DFT results

When alpha-WO3 (space group P4/nmm, no. 129) is calculated with PW91 (remark: doubtful: it includes the strain energy of another functional's geometry), the heat of formation is -2.22 eV per atom. In the lab, WO3 (monoclinic, P21/c) shows a formation enthalpy of -842.7 kJ/mol (298 K).
We ran GGA-PBEsol on In3 N8 Sc5 (space group P3m1, no. 156) and found that its me* is 0.19 m_0.
We ran CHGNet 0.3.0 (machine-learned potential) on C1 N3 Ta4 (space group R-3m, no. 166) and found that its mean atomic volume is 11.0 Å³/atom.
When O5 Pb1 W1 (space group Pc, no. 7) is calculated with GGA-PBE, the ρ is 7.724 g/cm^3, the mean nearest-neighbour distance is 1.930 Å, the a is 3.794 Å, the length of lattice vector b is 3.907 Å, the c is 13.68 Å and the lattice angle β of the conventional cell is 92.42 degrees.
We ran PET-MAD-S 1.6+D3(BJ) (machine-learned potential) on LiCuBr2 (space group P-4m2) (-1.5% biaxial strain in the (001) plane) and found that its mean atomic volume is 22.3 Å³/atom.
We ran GGA-PBE on Cu3 Zn1 (space group Pmmm, no. 47) (remark: doubtful: it includes the strain energy of another functional's geometry) and found that its heat of formation is -0.04 eV per atom. When Cu3 Zn1 (phase not stated) is measured, the formation enthalpy is -30.1 kJ/mol, or -0.0781 eV/atom (298 K).
When Cd1 Mn1 O6 Ti2 (space group R3, no. 146) is calculated with RPBE, the mean atomic volume is 11.9 Å³/atom.
When Mg4 Se1 Te3 (space group P-43m, no. 215) is calculated with GGA-PBEsol, the harmonic mean of the directional hole effective masses is 0.418 m_0.
When Ba1 Ge1 Mg1 (space group F-43m, no. 216) is calculated with vdW-DF-cx, the bulk modulus K is 34 GPa.
When C1 Mo2 (space group Pbcn, no. 60) (+1% isotropic strain within the (001) plane) is calculated with GGA-PBEsol, the mean atomic volume is 12.4 Å³/atom.
When Cr2 Te3 (space group R-3, no. 148) (-1% isotropic strain within the (11-20) plane) is calculated with GGA-PBEsol, the mean atomic volume is 23.4 Å³/atom. In the lab, unstrained Cr2 Te3 (P-31c) shows a volume of 24.27 Å³/atom (diffraction).
We ran mBJ on Zn3TeO6 (space group R3) (remark: doubtful) and found that its harmonic mean of the directional hole effective masses is 2.268 m_0.
We ran GGA-PBEsol on Se1 Te1 Zn2 (space group R3m, no. 160) and found that its mean atomic volume is 25.1 Å³/atom.
We ran r²SCAN on B1 Cl1 Hf1 N2 (space group I-4m2, no. 119) and found that its me* is 1.35 m_0.
We ran GGA-PBE on B2 WMo (space group Pm-3m) (-4.5% uniaxial strain along [111], other dimensions held) and found that its average DOS within approximately ±0.2 eV of the Fermi level is 0.514 states/eV per atom, its E_strain is 51.76 meV/atom and its uniaxial stress (+ tensile, − compressive) is -24.54 GPa.
We ran r²SCAN on Hg1 Pb1 S1 Se1 (space group P4/mmm, no. 123) (lattice fixed to that of PbCdSSe) and found that its average DOS within approximately ±0.2 eV of the Fermi level is 0.232 states/eV per atom and its average Fermi velocity is 6.643 10⁵ m/s.